First-principles data

HfTiMn4 (R3m), (10-11) surface
functional: r2SCAN
specific surface energy: 2.07 J m-2

K4Na2Hg3PbSn2 (Cmcm, no. 63), (001) surface
functional: r2SCAN+rVV10
E_vac − EF: 1.39 eV

VNiSb (Pnma, no. 62)
functional: r2SCAN
max. atomic moment: 2.29 μ_B
magnetisation μ0M: 0.00 T
absolute spin polarisation at the Fermi level: 0.00 %
magnetic energy difference ΔE = E_other − EFM (lowest-energy other order): -105 meV per magnetic atom

V4N5 (I4/m, no. 87), (130) surface
functional: r2SCAN
specific surface energy: 1.08 J m-2

Be4Ga2Ge3SiN10 (P21, no. 4), (10-2) surface
functional: r2SCAN
remark: may be polar
specific surface energy: 2.07 J m-2

TiMoCo2Ge2 (P-42c), (110) surface, no spin
functional: r2SCAN+rVV10
specific surface energy: 3.11 J m-2

NiPd3Au7 (Cm)
functional: PBEsol
remark: the magnetic order is undecided
magnetic moment: 0.03 μB/atom

VO2 (Pmma)
functional: HSE06
enthalpy of formation: -2.57 eV atom⁻¹
experiment: V2O4 (monoclinic distorted rutile, P21/c): formation enthalpy -341.2 kcal/mol, or -2.466 eV/atom (298.15 K)

SrIn2ZrN4 (R3m, no. 160)
functional: r2SCAN
theoretical direct gap Eg^dir: 0.86 eV

CrTiSiO5 (C2/c, no. 15)
functional: r2SCAN+U
cell volume per atom: 11.2 Å^3/atom

scheelite-type yttrium orthovanadate (I41/a, no. 88)
functional: r2SCAN
bulk modulus: 155 GPa
experiment: bulk modulus 138 GPa (powder, high-pressure XRD)

Cu2VO3 (P-3, no. 147)
functional: r2SCAN+U
enthalpy of formation: -1.47 eV atom⁻¹

CsVF5 (Pnma, no. 62)
functional: r2SCAN+U
theoretical Eg: 1.61 eV

Mn3(P2S6)S (P3m1, no. 156)
functional: r2SCAN+rVV10, by a search for non-collinear orders
net moment μ_net with unconstrained spin directions: 0.00 μB per formula unit

Th4CoPd14In (C2/m)
functional: PBEsol
remark: the magnetic order is undecided
magnetic moment: 0.00 μB/atom

CrSi2O2N3 (Imm2, no. 44)
functional: r2SCAN+rVV10
magnetic moment: 0.00 μB/atom